DFT results

MnSnVO6 (space group P21/c) by r2SCAN+U+rVV10 → atomic volume 10.6 Å^3/atom
InGe3N3 (space group P63/m) by DFT-r2SCAN → atomic volume 17.5 Å^3/atom
Ca₂₁Ta₁₀Te₄₁ (space group C2/m), spin polarization neglected by DFT-r2SCAN → atomic volume 31.3 Å^3/atom
Ga₃AlO₃ (space group P6₃/mmc) by DFT-r2SCAN → atomic volume 11.9 Å^3/atom
PdTiS2 (space group P21/m) by r2SCAN+rVV10 → atomic volume 17.1 Å^3/atom
CoRhAs (space group Pnma) by DFT-r2SCAN → atomic volume 13.9 Å^3/atom [observed: volume = 12.99 Å³/atom (diffraction)]
RuWO6 (space group R-3) by r2SCAN+rVV10 → atomic volume 12.1 Å^3/atom
Ta₃C (space group P2₁/m) by DFT-r2SCAN → atomic volume 14.9 Å^3/atom